Calculated properties

## Sn$_{7}$Si in R3m, #160, +1.5% biaxial strain in the (11-20) plane, other dimensions held
hybrid DFT (HSE06) results
theoretical band gap: 0.00 eV

## Cd$_{4}$HgTe$_{5}$ in I$\bar{4}$m2, #119
DFT (PBEsol) results
mean electron mass: 0.03 electron masses

## LuRu2P2 in I4/mmm
SevenNet-0 (machine-learned potential) results
volume: 15.4 Å³ per atom

## GaNbO4 in F-43m
SevenNet-0 (machine-learned potential) results
volume: 26.0 Å³ per atom
experimental value: GaNbO4 (C2): volume = 12.59 Å³/atom (diffraction)